| formula | symmetry | case | observed | method | remark | result |
|---|---|---|---|---|---|---|
| Al3P2S2Tl | Amm2, orthorhombic | - | - | hybrid DFT (HSE06) | - | calculated smallest direct gap 2.27 eV |
| BaBe2N2 | I4/mcm, tetragonal | - | - | DFT (r2SCAN) | - | calculated smallest direct gap 1.64 eV |
| H\|Si2\|Cl at +1% strain with 12.5×10¹² holes per cm² | - | - | - | Quantum ESPRESSO (PBE, charged gate) | - | Vg -1.20 V; capacitive equivalent oxide thickness (CET) 1.74 nm |
| InTeI | P21/c | (100) surface | - | r2SCAN+rVV10 | - | E_vac − E_VBM 6.35 eV |
| SnS (Na doping 10^19.43/cm³, Ge doping 10^20.7/cm³, growth temp. 200°C, anion share 1) | - | - | - | VASP (PBEsol with hybrid band edges) | in holes, at the solubility limit | log10 of the maximum achievable doping in cm⁻³ 18.54 |
| GaInO6Te | P4_2nm, tetragonal | - | - | HSE06+D3 | - | average volume per atom 11.1 Å³/atom |
| ilmenite-type O3SnTi | R-3, rhombohedral | - | band gap 1.82 eV (powder, diffuse reflectance) | DD-r2SCANH with spin-orbit coupling | - | calculated VBM–CBM gap 2.33 eV |
| Cu4Ge4U3 | Immm, orthorhombic | - | net moment 0.464 μB/atom (along a, on a single crystal) | DFT (r2SCAN) | - | maximum atomic magnetic moment μ_max 2.44 μB; magnetic polarization J 0.00 T; spin polarization ratio at the Fermi energy (absolute value) 0.0 %; FM stabilisation energy against the most favourable competing order -36 meV per magnetic atom |
| HO–Si(CH2)–O–Si–CCH surface dimer at +2% strain | - | - | - | Quantum ESPRESSO (PBE, equivalent core) | - | O 1s chemical shift 0.23 eV; Si 2p binding energy shift of the right atom 1.45 eV |
| Ba3In2N2 | Cmcm, orthorhombic | - | - | r2SCAN+rVV10 | - | E_form -0.62 eV per atom |
| Ni2ZnGe | P21 | - | - | DFT (r2SCAN) | - | ρ 8.72 g/cm³; ΔE vs. competing phases 16 meV per atom; E_coh 3.91 eV per atom; Fermi-level density of states 0.32 per eV per atom |
| CrDy2GeO8 | I-4m2, tetragonal | - | - | DFT (r2SCAN) | - | E_form -2.79 eV per atom |